Computed values

vanadium niobium oxide (VNbO$_4$) in Cmmm, external pressure of 4 GPa; r2SCAN; net magnetic moment μ 0.32 μB/atom
NaCl-type cerium antimonide; PBE; net magnetic moment μ 0.39 μB/atom [observed: saturation moment per atom 1 μB (field-aligned paramagnetic phase above the 1/3 plateau, single crystal, SQUID magnetometry)]
MnSb in Cmcm; PW91; net magnetic moment μ 0.00 μB/atom [observed: MnSb (P63/mmc): saturation moment per atom 1.76 μB (0 K)]
bcc iron; PBEsol; net magnetic moment μ 2.21 μB/atom [observed: saturation moment per atom 2.2 μB (bcc)]
strontium iron zirconium oxide (SrFe$_2$ZrO$_6$) in P4/mmm, external pressure of 16 GPa; HSE06; net magnetic moment μ 0.20 μB/atom
silver manganese tin oxide (AgMnSnO$_4$) in Pmc2$_1$; r2SCAN; net magnetic moment μ 0.00 μB/atom
TiVP4O14 in P1, +1% biaxial strain in the (001) plane; PBE; net magnetic moment μ 0.05 μB/atom
PtNi5 in P-3m1; r2SCAN; net magnetic moment μ 0.64 μB/atom
cesium manganese telluride (Cs$_2$MnTe$_2$) in Ibam, uniaxial strain ε = -4.5% along [010]; PBEsol; net magnetic moment μ 1.00 μB/atom
intermetallic PtNi$_2$ in I4/mmm; TPSS; net magnetic moment μ 0.57 μB/atom
Fe3CoPtNi in P4mm; r2SCAN; net magnetic moment μ 1.99 μB/atom
intermetallic MnFePtNi in Pmm2, -1.5% biaxial strain in (001), no Poisson relaxation; PBE; net magnetic moment μ 0.00 μB/atom
intermetallic Ru$_5$Cu$_3$ in Im-3m; PBEsol; net magnetic moment μ 0.38 μB/atom
Ni2Zn3Si in Fd-3m; PBE; net magnetic moment μ 0.00 μB/atom
NaPCrO4 in R-3; PBE+U; net magnetic moment μ 0.57 μB/atom
intermetallic ScNiBi in F-43m, in the ScNiSb lattice; mBJ; net magnetic moment μ 0.00 μB/atom
Fe$_5$B$_2$Si in I4/mcm, uniaxial strain ε = +1.5% along [001]; revTPSS; net magnetic moment μ 1.18 μB/atom [observed: unstrained Fe5B2Si (tetragonal Cr5B3-type, I4/mcm): saturation moment per atom 1.169 μB (powder, 10 K, M(H) magnetisation)]
NaLaMn2O6 in P4/mmm, spins alternating (001) planes; PBE; net magnetic moment μ 0.00 μB/atom
tungsten manganese boride (W$_3$Mn$_3$B$_4$) in Amm2; PBEsol; net magnetic moment μ 0.47 μB/atom
Mn$_2$Cd$_4$Se$_3$Te$_3$ in Pm, (001) in-plane biaxial strain of -2.4%; HSE06; net magnetic moment μ 0.83 μB/atom
intermetallic RuFe in Cmmm, external pressure of 8 GPa; PBEsol; net magnetic moment μ 1.60 μB/atom
LaYCo4P4 in C2/m, +1% biaxial strain in the (001) plane; PBE; net magnetic moment μ 0.31 μB/atom
bismuth cobalt aluminum oxide (Bi$_2$Co$_2$Al$_2$O$_9$) in Pbam; r2SCAN; net magnetic moment μ 0.00 μB/atom
HgCoAs2O7 in C2/c; PBE+U; net magnetic moment μ 0.00 μB/atom